First-principles data

## NaLaCo6O8 (space group Pm-3)
PBE+U results
volume: 11.8 Å³ per atom

## HfGeTiO<sub>6</sub> (space group No. 44)
MACE-MPA-0 (machine-learned potential) results
volume: 9.8 Å³ per atom

## Ba<sub>3</sub>Ti<sub>2</sub>SnO<sub>9</sub> (barium titanium tin oxide) (space group No. 38)
PBE results
volume: 13.6 Å³ per atom

## TiOHCl (space group Pmm2), +1.6% biaxial strain in the (001) plane
r²SCAN results
remark: doubtful
volume: 13.4 Å³ per atom

## indium nitride (space group No. 187)
TPSS results
volume: 13.3 Å³ per atom
lab value: InN (P63mc): volume 15.39 Å³/atom (diffraction)

## TiWCP (space group No. 187), uniaxial [0001] strain of -0.5%
PBEsol results
volume: 12.3 Å³ per atom

## CdHgZn<sub>2</sub>Te<sub>4</sub> (cadmium mercury zinc telluride) (space group No. 82), uniaxial [110] strain of +2.25%
Stillinger-Weber (force field) results
volume: 31.2 Å³ per atom

## intermetallic PdAu<sub>4</sub>Cu<sub>3</sub>Sn<sub>4</sub> (space group No. 12), uniaxial [010] strain of -0.8%
PET-OMAD-S (machine-learned potential) results
volume: 17.9 Å³ per atom

## Ni4InBi (space group P-6m2)
MACE-MPA-0 (machine-learned potential) results
volume: 14.9 Å³ per atom

## γ-TeO2 (space group P212121), +2% biaxial strain in the (100) plane
PBE results
volume: 17.5 Å³ per atom
lab value: unstrained TeO2 (P212121): volume 15.23 Å³/atom (diffraction)

## As4P3Cl3 (space group Pc), +2.25% biaxial strain in the (001) plane
PBE+D3(BJ) results
volume: 24.6 Å³ per atom

## Li<sub>2</sub>PtC<sub>2</sub> (lithium platinum carbide) (space group No. 164)
PBE results
volume: 13.6 Å³ per atom

## Nb<sub>2</sub>WMoS<sub>8</sub> (niobium tungsten molybdenum sulfide) (space group No. 25), uniaxial [100] strain of +2%
PBE+D3(BJ) results
volume: 18.3 Å³ per atom

## GeSi<sub>2</sub>O<sub>6</sub> (space group No. 5), biaxially strained by +3% in the (001) plane
PBEsol results
volume: 13.7 Å³ per atom

## yttrium oxide (space group No. 167)
SevenNet-l3i5 (machine-learned potential) results
volume: 15.0 Å³ per atom
lab value: Y2O3 (Ia-3): volume 14.81 Å³/atom (diffraction)

## Ta<sub>3</sub>AlC<sub>2</sub> MAX phase, biaxially strained by -2.4% in the (10-10) plane
r²SCAN results
volume: 12.8 Å³ per atom
lab value: unstrained Ta3AlC2 (P63/mmc): volume 13.18 Å³/atom (293 K, diffraction)

## MoReS<sub>4</sub> (molybdenum rhenium sulfide) (space group No. 187), P = 4 GPa
PBE+D3(BJ) results
volume: 16.0 Å³ per atom

## FePtPd2 (space group F-43m)
PBEsol results
volume: 14.3 Å³ per atom

## Ni4GeS8 (space group F-43m)
PET-OMat-S (machine-learned potential) results
volume: 17.5 Å³ per atom

## YGa<sub>2</sub>AlN<sub>4</sub> (yttrium gallium aluminum nitride) (space group No. 6), biaxially strained by -0.8% in the (001) plane
PBEsol results
volume: 12.5 Å³ per atom

## zinc-blende InP (space group F-43m)
PBEsol results
volume: 25.3 Å³ per atom
lab value: volume 25.03 Å³/atom (diffraction)

## B2 ZrRu (space group No. 221), P = 4 GPa
PBEsol results
volume: 16.6 Å³ per atom
lab value: ZrRu (Pm-3m) at ambient pressure: volume 17.21 Å³/atom (diffraction)

## Heusler Ru<sub>2</sub>MnSn
PBEsol results
remark: not the ground state
volume: 14.5 Å³ per atom

## gallium-I, biaxially strained by +1.2% in the (100) plane
PBEsol results
volume: 19.6 Å³ per atom
lab value: unstrained Ga (Cmce): volume 19.59 Å³/atom (diffraction)